DFT-PBEsol run on manganese tetraboride (space group Pnnm), ε_[100] = +2.25%, uniaxial finished: computed bandgap = 0.00 eV
HSE03 run on Ge2H6O2S (space group Cmcm) finished: computed bandgap = 3.99 eV
HSE03 run on Cu2Ag7 (space group P-31m), at p = 12 GPa finished: computed bandgap = 0.00 eV
DFT (LDA) run on titanium disulfide (space group P4_2/mnm) finished: computed bandgap = 0.00 eV; vs measured: TiS2 (P-3m1): band gap = 0.3 eV (give or take 0.1, an indirect gap, at an unstated temperature, by angle-resolved photoemission, on a nearly stoichiometric sample)
DD-r2SCANH run on Cd3S2Se (space group P6_3mc) finished: computed bandgap = 2.02 eV
PBEsol+D3(BJ) run on C6H3Cl3 (space group C2/c), (001) plane strained biaxially by -2.4% finished: computed bandgap = 3.72 eV
RS-DDH run on thiourea (space group P4/nmm) finished: computed bandgap = 6.51 eV
hybrid DFT (HSE06) run on Ga2BiSbO8 (space group Immm) finished: computed bandgap = 1.56 eV
HSE06+D3(BJ) run on As2SSe2 (space group R-3m), at p = 8 GPa finished: computed bandgap = 0.20 eV; vs measured: As2SSe2 (amorphous) at ambient pressure: optical gap = 1.62 eV (298 K, photon energy where absorption coefficient is about 8 cm-1, optical transmission)
PBE0@PBE run on cesium auride (space group Pm-3m), at p = 2 GPa finished: computed bandgap = 1.47 eV; vs measured: CsAu (Pm-3m) at ambient pressure: optical gap = 2.5 eV (strong excitonic absorption threshold, weaker absorption at lower energies, optical absorption)
DFT-PBEsol run on CsK2RhO2 (space group I4/mmm), biaxially strained by +3% in the (001) plane, cell otherwise fixed finished: computed bandgap = 0.86 eV
hybrid DFT (HSE06) run on H8N2ClF (space group F-43m) finished: computed bandgap = 7.09 eV
TPSSh run on KAg2TlSe2 (space group P-3m1) finished: computed bandgap = 0.70 eV
hybrid DFT (HSE06) run on YCuCoP2 (space group I-4m2) finished: computed bandgap = 0.00 eV
hybrid DFT (HSE06) run on BaZrPd2Sb2 (space group P-3m1), (0001) plane strained biaxially by -1.5% finished: computed bandgap = 0.00 eV
hybrid DFT (HSE06) run on Sc4PAsBi2 (space group P2/m) finished: computed bandgap = 0.00 eV
hybrid DFT (HSE06) run on PbSnCdSe3 (space group I4mm) finished: computed bandgap = 0.00 eV
revTPSS run on Nb4V4Ru4Al3Ga (space group P-43m), in the unit cell of Nb4Mn4Ru4Al3Ga finished: computed bandgap = 0.00 eV
hybrid DFT (HSE06) run on Au2ZnSiS2Te2 (space group C2) finished: computed bandgap = 2.04 eV
WC run on In5Al3N4As4 (space group R3m), on the lattice of Ga5Al3N4As4 finished: computed bandgap = 0.00 eV
DFT-PBEsol run on MgZn4S4Te (space group I-4m2) finished: computed bandgap = 1.16 eV
hybrid DFT (HSE06) run on Hf3Si5Ge (space group C2) finished: computed bandgap = 0.00 eV
AM05 run on Mn2IrCo2PtAl2 (space group P-4m2) finished: computed bandgap = 0.00 eV
PBEsol+DMFT run on Sc4PtNi2Ge (space group R-3m) finished: computed bandgap = 0.00 eV
rev-vdW-DF2 run on Ba5Ga5Sn (space group P-6m2), (0001) plane strained biaxially by +3.6% finished: computed bandgap = 0.00 eV
HSE06+D3 run on ordered SnS1.5Se0.5 (space group P-1) finished: computed bandgap = 1.80 eV
DFT-PBEsol run on HfZr3SiO10 (space group R3m), on the lattice of HfZr3TiO10 finished: computed bandgap = 2.51 eV
LDA (VWN) run on FePd3 (space group Pmmn), up-up-down-down magnetic structure finished: computed bandgap = 0.00 eV; vs measured: FePd3 (Pm-3m): band gap = 0 eV (a metal, no gap)
DFT (LDA) run on Ir4MgZnTi2 (space group I4/mmm) finished: computed bandgap = 0.00 eV
r2SCAN+rVV10+SOC run on C10H22MnN4O16P4 (space group P-1), at p = 7.5 GPa finished: computed bandgap = 2.64 eV
TPSS run on SnWS4 (space group P-4m2) finished: computed bandgap = 0.00 eV
hybrid DFT (HSE06) run on CaAsP (space group Pna2_1) finished: computed bandgap = 1.79 eV